Simulation summary

| crystal | space group | system | functional | remark | result | experiment |
|---|---|---|---|---|---|---|
| GeLiP | P3m1, no. 156 | - | RPA@r²SCAN | - | enthalpy of formation -0.3 eV atom⁻¹ | - |
| BaTeO3 (barium tellurite) | P2_1/m, no. 11 | - | GGA-PBEsol | without LO-TO splitting | highest-frequency Γ mode without LO–TO splitting 722 cm⁻¹ | highest zone-centre phonon 750 cm⁻¹ (infrared absorption) |
| GaHfRh6 | P4/mmm, no. 123 | - | GGA-PBEsol | - | K_0 245 GPa | - |
| CuLaSc2 | P4mm, no. 99 | - | LDA | - | K_0 59 GPa | - |
| half-Heusler GePtTi | - | +3% (110) biaxial strain | r²SCAN | - | cell volume per atom 18 A^3/atom | - |
| Cd3ZnSe4 | R3m | - | HSEsol | - | computed lowest direct bandgap 1.505 eV | - |
| AlNY3 | Pm-3m, no. 221 | biaxially strained by +1.6% in the (111) plane, cell otherwise fixed | GGA-PBEsol | - | ab-plane electron-phonon resistivity at 300 K 24.92 μΩ-cm; phonon contribution to the c-axis resistivity at 300 K 24.58 μΩ-cm; electron-phonon coupling constant λ 0.210; electronic mean free path at T = 300 K 9.658 nm | - |
| CrRh4 | I4/m, no. 87 | - | SevenNet-0 (machine-learned potential) | - | K_0 228 GPa | - |
| ordered Sn0.5Ge2.5C | R3m, no. 160 | +0.75% (0001) biaxial strain | PET-OMAD-S (machine-learned potential) | - | lowest optical phonon frequency at Γ (imaginary shown as negative) 45.05 cm⁻¹ | - |
| CsHO | Cmc21 | +3% biaxial strain in the (001) plane, other dimensions held | HSE06 | doubtful: the cell isn't fully relaxed | computed bandgap energy 5.0 eV | - |
| ordered Hf0.5Zr0.5Se5 | Amm2, no. 38 | - | rVV10 | - | ω_max(Γ) of the simulation cell 282.1 cm⁻¹; formation energy referenced to the Cmcm phases of ZrSe5 and HfSe5 0.051 meV/atom | - |
| K2ZrCl2I4 | C2/m | - | evGW@r²SCAN | - | computed lowest direct bandgap 4.531 eV | - |
| CoSn2 | I4/mcm | +2.4% uniaxial strain along [100] | TM | - | DOS near E_F (about ±0.2 eV) 0.448 states/eV per atom; strain energy E_s 5.981 meV/atom; uniaxial stress σ (positive in tension) 4.879 GPa | - |
| Ca6SnS8 | Fm-3m | - | PET-MAD-S 1.6 (machine-learned potential) | - | enthalpy of formation -2.1 eV atom⁻¹ | - |
| C7Ge5Ti2 | R3m, no. 160 | +2.4% (0001) biaxial strain | r²SCAN0 | - | computed lowest direct bandgap 3.277 eV | - |
| As2Se3 | C2/m | -3% uniaxial strain along [100] | PET-OMat-S+D3(BJ) (machine-learned potential) | - | cell volume per atom 23 A^3/atom | unstrained As2Se3 (C2/m): volume 23.13 Å³/atom (diffraction) |
| Sc2ZnIn | Fm-3m | - | SOGGA | - | cell volume per atom 20 A^3/atom | - |
| O5RbSr2Ta | Immm, no. 71 | - | r²SCAN | - | enthalpy of formation -3.0 eV atom⁻¹ | - |
| AlInY4Zn2 | R-3m, no. 166 | - | HISS | - | cell volume per atom 24 A^3/atom | - |
| CuGaLu | P6_3/mmc, no. 194 | - | GGA-PBEsol | - | cell volume per atom 17 A^3/atom | - |
| AsIRa2 | R-3m, no. 166 | under uniaxial strain of -3% in the [11-20] direction | r²SCAN | - | strain energy E_s 4.306 meV/atom; uniaxial stress σ (positive in tension) -0.992 GPa | - |
| CuGeTi2 | P4/mmm, no. 123 | - | GGA-PBEsol | - | lowest optical phonon frequency at Γ (imaginary shown as negative) 120.9 cm⁻¹ | - |
| AlN2Y | P3m1, no. 156 | - | GGA-PBEsol | - | harmonic mean of the directional hole effective masses 1.895 m0; isotropic shear modulus μ (Hill approximation) 42.51 GPa; aggregate Young's modulus Y (VRH) 115.7 GPa; elastic constant C11 200.0 GPa; elastic constant C12 92.72 GPa | - |
| Cd6S2SeTe3 | Cm, no. 8 | - | GGA-PBEsol | - | Te–neighbour distance averaged over the 4 closest atoms 2.772 angstrom; Se–neighbour distance averaged over the 4 closest atoms 2.640 angstrom | - |